AM05 gives SrCrO4 (P21/c) a volume of 14 Å³/atom. Experimentally, it has a volume of 14.26 Å³/atom (diffraction).
HSEsol gives ThOS (P4/nmm) a theoretical band gap of 1.8 eV. In the lab, it shows a band gap of 2.22 eV (single crystal, single-crystal optical absorption).
r²SCAN+D4 predicts that Eu3Fe5O12 (Ia-3d) has a volume of 12 Å³/atom. Experiment gives Eu3Fe5O12 (Ia-3d) a volume of 12.20 Å³/atom (diffraction).
LAK predicts that Ti3O5(OH)2 (C2/m) has a lattice constant a of 15.988 Å, a lattice constant b of 3.740 Å, a lattice constant c of 9.521 Å and a cell angle β of 98.31 degrees.
B3LYP predicts that Sr2YbNbO6 (P21/c) has an electronic permittivity of 4.05.
vdW-DF2 predicts that MgCr2O4 (Cmcm) has an isotropic shear modulus of 80.7 GPa, an isotropic Young's modulus of 209 GPa, an isotropic Poisson's ratio of 0.294, an elastic constant C11 of 321 GPa, an elastic constant C12 of 103 GPa and an elastic constant C13 of 64.6 GPa.
GGA-PBE predicts that NbS2Cl2 (C2/m) (remark: it relaxed far from the starting structure) has a volume of 26 Å³/atom. In the lab, it shows a volume of 21.90 Å³/atom (diffraction).
GGA-PBEsol gives LuNi (Pnma) a volume of 18 Å³/atom.
revPBE predicts that rock-salt NaF (Fm-3m) has an energy of formation of -2.6 eV/atom. Experimentally, it has a formation enthalpy of -576.6 kJ/mol (villiaumite).
GGA-PBE gives rhombohedral CrBr3 (remark: the highest polar mode's) a TO phonon at Γ of 290 cm⁻¹.
optB86b-vdW gives Cr2SiO4 (Fddd) an energy of formation of -2.1 eV/atom.
revPBE+D3 gives rutile ZnF2 (P42/mnm) an elastic constant C33 of 175 GPa, an elastic constant C44 of 32.8 GPa and an elastic constant C66 of 77.1 GPa. In the lab, it shows a C33 of 192.2 GPa, a C44 of 39.5 GPa and a C66 of 80.7 GPa.
optB86b-vdW predicts that 3C-SiC has a bulk modulus of 215 GPa. In experiments on it, the bulk modulus is 224 GPa (β (cubic)).
GGA-PBE predicts that cotunnite-type SrH2 (Pnma) has an energy of formation of -0.5 eV/atom. Measurements on it find a formation enthalpy of -42.3 kcal/mol (distorted PbCl2 type).
r²SCANh gives LaNi12B6 (Cmc21) a Debye temperature of 556 K.
revPBE predicts that BiNbO4 (Pnna) has a volume of 15 Å³/atom. Measurements on it find a volume of 13.83 Å³/atom (diffraction).
GGA-PBE predicts that hambergite (Be2(BO3)(OH)) has a static permittivity of 5.
LDA predicts that Cr3B4 (Immm) has an energy of formation of -0.5 eV/atom. As measured, Cr3B4 (Immm) has a formation enthalpy of -0.4163 eV/atom (orthorhombic, 298 K).
vdW-DF2 predicts that YbFe2O4 (R-3m) has a spin moment of Yb of 0.56 μB, a spin moment of Fe of 3.37 μB and a spin moment of O of 0.17 μB.
HSE06, corrected for spin-orbit coupling gives pyrite-type PtAs2 an energy of formation of -0.6 eV/atom. In experiments on it, the formation enthalpy is -176 kJ/mol, or -0.607 eV per atom (give or take 0.051, at 298 K, from decomposition pressures by torsion effusion).
GGA-PBE predicts that zinc-blende HgSe (F-43m) has an isotropic shear modulus of 13.9 GPa, an isotropic Young's modulus of 37.6 GPa, an isotropic Poisson's ratio of 0.353, an elastic constant C11 of 52.3 GPa, an elastic constant C12 of 37.6 GPa and an elastic constant C13 of 37.6 GPa. Experiment gives it a shear modulus of 14.8 GPa (isotropic average of measured elastic constants), a Poisson's ratio of 0.361 (isotropic average of measured elastic constants), a C11 of 62.2 GPa (zinc blende, 292 K, ultrasound) and a C12 of 46.4 GPa (ultrasonic).
BLYP gives β-Ag2MoO4 an electronic permittivity of 4.79.
vdW-DF-cx gives scheelite-type PbMoO4 a volume of 15 Å³/atom. Measurements on PbMoO4 (I41/a) find a volume of 14.88 Å³/atom (diffraction).
HSE gives titanite-type CaSi2O5 (C2/c) an isotropic shear modulus of 84.0 GPa, an isotropic Young's modulus of 218 GPa, an isotropic Poisson's ratio of 0.297, an elastic constant C11 of 269 GPa, an elastic constant C12 of 92.4 GPa and an elastic constant C13 of 94.4 GPa.
r²SCAN+D4 gives Sr3Cu2Sc2O5S2 (I4/mmm) a volume of 15 Å³/atom. Experiment gives it a volume of 15.42 Å³/atom (diffraction).
vdW-DF-cx gives α-SnO (P4/nmm) a volume of 17 Å³/atom. In the lab, it shows a volume of 17.48 Å³/atom (diffraction).
GGA-PBEsol gives L12 Ni3Al a lattice constant a of 3.521 Å. As measured, Ni3Al (Pm-3m) has a = 3.56 Å.
PBEsol with its own U and V predicts that rock-salt VO (Fm-3m) (on the r2SCAN+U structure) has a theoretical band gap of 3.3 eV.
RPBE gives hcp Re an elastic constant C33 of 649 GPa, an elastic constant C44 of 150 GPa and an elastic constant C66 of 167 GPa. When Re (P63/mmc) is measured, the C33 is 683.5 GPa (hexagonal, single crystal, 298 K), the C44 is 161 GPa (single crystal) and the C66 is 171.4 GPa (hexagonal, single crystal, 298 K).
rev-vdW-DF2 predicts that ZrSeS (P3m1) has a volume of 24 Å³/atom.
GGA-PBEsol predicts that Ba5In4Te4S7 (Imm2) has an energy of formation of -1.3 eV/atom.
vdW-DF2 gives GdRh2Si2 (I4/mmm) a longitudinal speed of sound of 5.21 km/s, a transverse speed of sound of 2.96 km/s and a Debye temperature of 374 K.